First-principles data

Formula; Space group; Case; Functional; Remark; Result; observed
monoclinic ordered In0.25Ga0.25Al0.5Sb0.5As0.5; P2; superlattice, 1/1 stacking; PET-OMAD-S (machine-learned potential); -; heat of formation 0.00 eV/atom; -
Mg2Y3Al; P-3m1; -; DFT (LDA); doubtful: it includes the strain energy of another functional's geometry; heat of formation -0.22 eV/atom; -
monoclinic Pd2Pt2CoNi; P21/m; superlattice, 2/2 stacking; PET-OMat-S (machine-learned potential); -; cell volume per atom 14.0 A^3/atom; -
Al2SeS; Cmmm; 1 + 1 superlattice; DFT-HSE06; -; heat of formation -0.70 eV/atom; -
trigonal ScAgCdP2; P3m1; -; DFT-HSE06; -; cell volume per atom 19.4 A^3/atom; -
trigonal CaMgZn2O2S2; P3m1; superlattice, 1/1 stacking; DFT-HSE06; -; theoretical energy band gap 3.20 eV; -
orthorhombic ordered Hf0.5Ti0.5I2.5Br0.5; Amm2; superlattice, 2/2 stacking; PBEsol+DMFT; -; "largest persistent d-electron local moment in the paramagnet 1.157 μ_B; instantaneous d-shell moment (maximum over sites) 1.714 μ_B; quasiparticle mass renormalization 3.212"; -
orthorhombic Ti2ZnO; Cmcm; -; DFT-r2SCAN; -; theoretical energy band gap 0.00 eV; -
AlB2-type TaB2; P6/mmm; -; DFT-r2SCAN; -; "cell parameter a 3.091 angstrom; cell parameter along the c axis 3.304 angstrom; density ρ 12.30 g/cm3; mean nearest-neighbour distance 2.000 angstrom; mean bond length at the Ta site for 12-fold coordination 2.432 angstrom"; a = 3.078, c = 3.265 Å (AlB2 type), density = 12620 kg/m³ (hexagonal)
tetragonal Zr2Ti2Mn3Rh; P4mm; superlattice, 2/2 stacking; PET-OMat-S (machine-learned potential); doubtful: it relaxed to a cell whose proportions differ from the given one's by over 8%; bulk modulus B 148 GPa; -
CrFe2Ru; I-4m2; -; DFT-r2SCAN; doubtful; magnetic moment per atom 0.87 Bohr magnetons per atom; -
HfTiBr3Cl3; P31m; 1 + 1 superlattice; EV93; doubtful: the k-mesh, or the interpolation on it, may be too coarse; magnetic moment per atom 0.07 Bohr magnetons per atom; -
tetragonal ordered Sn0.5Si0.5O2; I-4m2; -; SevenNet-l3i5 (machine-learned potential); -; heat of formation -1.90 eV/atom; -
TiNiPt2AlGa; Pmm2; 1 + 1 superlattice; SOGGA; -; average DOS within approximately ±0.4 eV of the Fermi level 0.671 states/eV per atom; -
tetragonal ordered Zn0.5Cd0.5S; P4/nmm; superlattice, 2/2 stacking; DFT-PBEsol; -; cell volume per atom 17.9 A^3/atom; -
tetragonal ordered Ba0.5Sr0.5CdSb2; P4/nmm; superlattice, 2/2 stacking; SG4; -; heat of formation -0.59 eV/atom; -
tetragonal NiAu2Zn; P4/mmm; -; PBEsol+DMFT; -; "largest persistent d-electron local moment in the paramagnet 0.135 μ_B; instantaneous d-shell moment (maximum over sites) 0.956 μ_B; quasiparticle mass renormalization 1.389"; -
hexagonal BaSi2; P6/mmm; -; vdW-DF; -; heat of formation -0.38 eV/atom; BaSi2 (Pnma): formation enthalpy = -36.6 kcal/mol (298 K)
tetragonal Co2PtPdSi2; P-4m2; -; PBEsol+DMFT; -; "largest persistent d-electron local moment in the paramagnet 0.193 μ_B; instantaneous d-shell moment (maximum over sites) 1.389 μ_B; quasiparticle mass renormalization 1.415"; -
tetragonal ordered Ta0.25Nb0.75Ni; I4mm; -; DFT-r2SCAN; -; average DOS within approximately ±0.4 eV of the Fermi level 0.616 states/eV per atom; -
InAlSe3; R3m; -; DFT (LDA); doubtful: it includes the strain energy of another functional's geometry; heat of formation -0.68 eV/atom; -
monoclinic ordered BaZn0.5Hg0.5O2; P21/m; superlattice, 2/2 stacking; mBEEF; doubtful; hole effective mass (harmonic mean over directions) 1.564 m0; -
delta-Pd2Al3; -; -; SOGGA; doubtful: it includes the strain energy of another functional's geometry; heat of formation -0.76 eV/atom; -
rhombohedral YNiCuZn; R3m; -; PBEsol+DMFT; -; "largest persistent d-electron local moment in the paramagnet 0.048 μ_B; instantaneous d-shell moment (maximum over sites) 0.944 μ_B; quasiparticle mass renormalization 1.092"; -
NaAgCdSe2; P3m1; -; WC; -; heat of formation -0.57 eV/atom; -
cubic WCo4Cu; F-43m; -; EAM (force field); -; bulk modulus B 179 GPa; -
LiCuAl2Se2S2; P-4; 2 + 2 superlattice; DFT-r2SCAN; -; heat of formation -1.12 eV/atom; -
triclinic SrCaAgMg; P-1; superlattice, 2/2 stacking; DFT-r2SCAN; -; heat of formation -0.14 eV/atom; -
Mg2Ga2S5; -; 2D form, bilayer, parallel stacking, S over Ga; HSE06+D3; -; theoretical energy band gap 2.49 eV; -
rock salt CaO; Fm-3m; -; MACE-MPA-0+D3(BJ) (machine-learned potential); -; bulk modulus B 113 GPa; bulk modulus = 111.2 GPa (powder)
HfZrNi4Si4; Cmmm; 1 + 1 superlattice; PBEsol+DMFT; -; "largest persistent d-electron local moment in the paramagnet 0.056 μ_B; instantaneous d-shell moment (maximum over sites) 0.961 μ_B; quasiparticle mass renormalization 1.137"; -
hexagonal BaCo3Pb2; P6/mmm; -; PET-OMat-S (machine-learned potential); -; bulk modulus B 59 GPa; -